DFT results

1. AlB2 (P6/mmm), +3% [11-20] uniaxial strain: HSE12s computed electronic band gap 0.00 eV
2. RbCaSbBr6 (P312): rSCAN computed minimum vertical band gap 3.394 eV
3. RuCrSb2 (Pmc21): HSE D(E) averaged from about 0.2 eV below to about 0.2 eV above E_F 0.180 states/eV per atom, electron spin polarization in an energy window around E_F -16.38 %, largest local spin magnetic moment μ_spin 3.389 Bohr magnetons
4. Ti2CrMo (P4/mmm), same cell size and shape as V2CrMo: r²SCAN D(E) averaged from about 0.2 eV below to about 0.2 eV above E_F 0.922 states/eV per atom, average electron speed at the Fermi level 4.278 10⁵ m/s, electron spin polarization in an energy window around E_F -23.14 %, largest local spin magnetic moment μ_spin 2.210 Bohr magnetons
5. Au8In2Bi (P-1), (100) biaxial strain, ε_∥ = +1.6%, ε_⊥ = 0: MACE-MPA-0 (machine-learned potential) (remark: doubtful) strain energy 5.763 meV per atom, ⟨σ_∥⟩ (tension positive) 2.632 GPa
6. SrTlO6I (P312): r²SCAN compression modulus 85 GPa
7. BN (Fmm2), +1.5% shear strain between [100] and [010]: r²SCAN+rVV10 mean nearest-neighbour distance 1.444 Å, minimum first-shell distance around B 1.444 Å, longest B bond length in the first coordination shell 1.445 Å
8. Sc2OsNi (P4/mmm): LDA average electron speed at the Fermi level 4.676 10⁵ m/s
9. RhCd3Cu4 (I4/mmm): GGA-PBEsol compression modulus 128 GPa
10. MnNiCd6 (I4/mmm), at 12 gigapascals: PBEsol+DMFT largest paramagnetic-state d-shell local moment at long times 2.889 Bohr magnetons, highest instantaneous on-site magnetic moment of the d electrons 3.117 Bohr magnetons
11. chalcopyrite AgAlTe2, at 3 gigapascals: GGA-PBEsol volume 28.5 Å³/atom; vs expt.: AgAlTe2 (I-42d) at ambient pressure: volume 29.31 Å³/atom (diffraction)
12. YAuSi (P63/mmc): OFR2 volume 20.2 Å³/atom; vs expt.: YAuSi (P63mc): volume 20.03 Å³/atom (diffraction)